First-principles data

InGaAsP(01-18) in R3m, No. 160 | DFT (r2SCAN) | surface formation energy 0.71 J m-2
AgRhS2 in P2_1/m, No. 11 | r2SCAN+rVV10 | calculated energy gap 0.89 eV
MgHg2Se3(100) in Imm2, No. 44 | DFT (r2SCAN) | surface formation energy 0.30 J m-2
HfO2 in Pca21 | crystal optics for second-harmonic generation (r2SCAN's bands, shifted to HSE06's gap) | min. phase-matched λ2ω 435 nm | Δn at 1064 nm 0.046 | SHG walk-off angle (best PM direction, 1064 nm fundamental) 1.0 deg
La3V2N6 in I4/mmm, No. 139 | DFT (r2SCAN) | shear modulus 87 GPa | Young modulus 222 GPa
V7Pd in Im-3m, No. 229 | DFT (r2SCAN) | net magnetization 0.00 μB per atom
Rb2Sb3Te6(10-1) in C2/m, No. 12 | r2SCAN+rVV10 | E_vac − EF 4.46 eV
NaAsS2 in P2_1/c, No. 14 | r2SCAN+rVV10 | Fröhlich αe 1.18 | electron Fröhlich polaron binding energy E_pol 41.34 meV | electron large-polaron effective mass 0.882 m_e | Fröhlich polaron coupling constant αh of valence-band holes 1.27 | large hole polaron binding energy 44.4 meV | large-polaron mass m_pol (holes) 1.260 m_e
TaSiAs in P4/nmm, No. 129 | DFT (r2SCAN) | heat of formation -0.55 eV atom⁻¹
Fe7Ni3(40-1) in C2/m, No. 12 | DFT (r2SCAN) | E_vac − EF 4.40 eV
Fe6Ge5(20-1) in C2/m, No. 12 | DFT (r2SCAN) | surface formation energy 1.24 J m-2
AuAs2 in Pa-3, No. 205 | DFT (r2SCAN) | net magnetization 0.00 μB per atom
Li2Se2 in P6_3/mmc, No. 194 | DFT (r2SCAN) | net magnetization 0.00 μB per atom
BaPbO3 in Imma | DFT (r2SCAN) | atomic volume 15.8 Å3/atom; vs experimental value: volume 15.44 Å³/atom (diffraction)
Na2VO3 in C2/c, temperature: 300 | Boltzmann equation in r2SCAN (remark: without scattering by spins) | directionally averaged lattice thermal conductivity κL at 300 K from the r2SCAN phonon BTE 3.87 W m-1 K-1 | lattice thermal conductivity along the least conductive direction at 300 K (r2SCAN) 3.34 W m-1 K-1 | r2SCAN anisotropy ratio (max/min) of the lattice thermal conductivity κL at 300 K 1.32
perovskite NdGaO3 | hybrid DFT (HSE06) | lattice thermal conductivity along the a axis at 300 K from the Boltzmann transport equation with HSE06 5.21 W m-1 K-1 | lattice thermal conductivity along the b axis at 300 K from the Boltzmann transport equation with HSE06 6.76 W m-1 K-1 | κL,c (300 K, BTE, HSE06) 6.89 W m-1 K-1 | κ-weighted median phonon MFP (HSE06, BTE, 300 K) 48.5 nm | Tr(κL)/3 of the isotope-pure crystal at 300 K from the phonon Boltzmann equation with HSE06 6.36 W m-1 K-1 | τ_4ph⁻¹/τ_tot⁻¹ for heat-carrying phonons at T = 300 K (HSE06, Boltzmann equation) 5.3 %; vs experimental value: thermal conductivity 5.9 W/(m K) (295 K, dc heated bar)